Calculated properties

## Nb1 Ru2 Ti1 (P4/mmm)
revTPSS results
V/N: 15 Å3/atom

## Ag1 Sb1 (Pmma)
PBEsol results
V/N: 22 Å3/atom

## Ag1 Ti2 Zr2 (Cmmm), 1 + 1 superlattice
PBEsol results
V/N: 19 Å3/atom

## Si (P4_32_12)
r²SCAN results
V/N: 18 Å3/atom
experiment: Si (Fd-3m): volume = 20.02 Å³/atom (diffraction)